[GGA-PBEsol] caesium nitrite in Cm: static ε_r = 5.8
[HSE06] YCoAl2 in Cmcm, constrained to the YCoIn2 lattice: lowest q = 0 optical phonon frequency ν_opt (minus sign if imaginary) = 85.28 1/cm
[PET-OMat-S (machine-learned potential)] SrMg2PtCd in I4mm: mean atomic volume = 25.0 Å³/atom
[HSE06] In3AlPAs3 in R3m: calculated band gap = 1.05 eV
[r²SCAN] Ba2CuO3 in Immm, +1% strain along [001], no Poisson relaxation: electronic DOS in a window of about ±0.2 eV centered on the Fermi energy = 0.116 states/eV per atom, strain energy = 0.871 meV atom⁻¹, σ (uniaxial, tension positive) = 1.573 GPa
[AM05] SrMgAg2AlIn in C2/m (remark: doubtful: it includes the strain energy of another functional's geometry): formation energy per atom = -0.24 eV atom⁻¹
[r²SCAN+D3(BJ)] GeAsSe in Pnna, +2.25% strain along [010], no Poisson relaxation: strain energy = 2.905 meV atom⁻¹, σ (uniaxial, tension positive) = 1.598 GPa
[HSE06] ScZrRhCu in F-43m, at 3 gigapascals: electronic DOS in a window of about ±0.2 eV centered on the Fermi energy = 0.567 states/eV per atom, mean magnitude of the group velocity on the Fermi surface = 4.874 10⁵ m/s
[GGA-PBEsol] CaSn2Te3 in P-3m1: bulk modulus B_0 = 44 GPa
[GGA-PBEsol] CaPdAuZn in R3m: bulk modulus B_0 = 59 GPa
[GGA-PBEsol] Ga2AlIn2As5 in R3m: lowest q = 0 optical phonon frequency ν_opt (minus sign if imaginary) = 34.76 1/cm
[LDA] IrRh2Al3 in P4/mmm: electronic DOS in a window of about ±0.2 eV centered on the Fermi energy = 0.273 states/eV per atom
[rev-vdW-DF2] HfS2 in R-3m, -1% uniaxial strain along [0001]: calculated band gap = 0.80 eV; vs observed: unstrained HfS2 (phase not stated): band gap 2.0 eV (bulk)
[SOGGA] HgAlSBr in P3m1: mean atomic volume = 26.2 Å³/atom
[LDA] ZrSi3C4 in P-4m2 (remark: doubtful: it includes the strain energy of another functional's geometry): formation energy per atom = -0.05 eV atom⁻¹
[PET-MAD-S 1.6 (machine-learned potential)] AlGa3AsSb3 in Pmm2: G_Hill = 32.13 GPa, isotropic Young's modulus in the Voigt–Reuss–Hill (VRH) scheme = 80.40 GPa, highest phonon frequency at q = 0 for the cell used in the calculation = 334.7 1/cm, alloy formation enthalpy from the Pmm2 parent compounds Ga4AsSb3 and Al4AsSb3 = -7.249 meV atom⁻¹, isotropic Poisson ratio (VRH) = 0.251, theoretical Vickers hardness (H_v, empirical model) = 4.852 GPa
[GW (G₀W₀@r²SCAN)] InGa3N4 in R3m, +2.25% shear strain between [1-100] and [11-20]: calculated band gap = 1.58 eV; vs observed: In0.25Ga0.75N (alloy, wurtzite, P63mc): band gap 2.71 eV (film, spectroscopic ellipsometry)
[HSE06] Heusler FeCo2Ga, +1.5% uniaxial deformation along [111] (remark: without LO-TO splitting): ω_max(Γ) = 254 1/cm
[GGA-PBEsol] LiSiNO in R3m: lowest q = 0 optical phonon frequency ν_opt (minus sign if imaginary) = 230.3 1/cm, average lattice thermal conductivity at room temperature = 104.5 W/(m K), κ_L perpendicular to c at room temperature = 143.4 W/(m K), lattice contribution to the c-axis thermal conductivity at room temperature = 26.80 W/(m K), average κ_L at room temperature (isotopically pure) = 110.9 W/(m K), mean clamped-ion dielectric constant = 3.543
[PET-OMat-S (machine-learned potential)] In6BP4As3 in R3m (remark: without LO-TO splitting): ω_max(Γ) = 587 1/cm
[r²SCAN] CaCd2Sb2 in P-3m1, at 8 gigapascals (remark: without LO-TO splitting): ω_max(Γ) = 201 1/cm
[HSE03] LaPtAs in I41md, +1.5% biaxial strain in the (110) plane: electronic DOS in a window of about ±0.2 eV centered on the Fermi energy = 0.373 states/eV per atom, strain energy = 5.757 meV atom⁻¹, mean biaxial stress (tension positive) = 2.646 GPa
[PET-MAD-S 1.6 (machine-learned potential)] InGaSTe in Pmn2_1 (remark: doubtful: it relaxed to a cell whose proportions differ from the given one's by over 8%): Debye temperature from elastic constants = 172.8 K
[LDA] CdPt2Si2 in C2/m: electronic DOS in a window of about ±0.2 eV centered on the Fermi energy = 0.331 states/eV per atom
[r²SCANh+SOC] PbGe2SSeTe in I4mm: mean atomic volume = 26.0 Å³/atom
[HSE06] Cu2ZnSiS2Se2 in Fmm2: a-axis lattice constant = 7.564 Å, unit cell dimension b = 7.696 Å, c-axis lattice parameter = 10.90 Å, crystallographic density D_x = 4.632 g/cc, mean distance to the closest neighbouring atom = 2.257 Å, shortest Si–neighbor distance in the first coordination shell = 2.160 Å
[HSE06] LuCuO2 in R-3m, +1% (10-10) biaxial strain (remark: without LO-TO splitting): ω_max(Γ) = 667 1/cm
[GGA-PBEsol] Mg5S3Se2 in Cm, -2.4% biaxial strain in the (001) plane: lowest q = 0 optical phonon frequency ν_opt (minus sign if imaginary) = 55.66 1/cm, mean clamped-ion dielectric constant = 4.428, static refractive index n(0) averaged over directions = 2.104
[LDA (VWN)] B2NP in P-4m2: electron band mass = 0.28 m_0
[TM] Mn2SnSe4 in Cmmm (remark: doubtful: it includes the strain energy of another functional's geometry): formation energy per atom = -0.46 eV atom⁻¹
[LDA] B1 baria, (001) in-plane biaxial strain of +2.4%, no out-of-plane cell relaxation: strain energy = 13.08 meV atom⁻¹, mean biaxial stress (tension positive) = 4.204 GPa
[PET-MAD-S 1.6 (machine-learned potential)] beta-MgAgSb in P4/nmm: mean atomic volume = 22.2 Å³/atom; vs observed: MgAgSb (I-4c2): volume 22.27 Å³/atom (diffraction)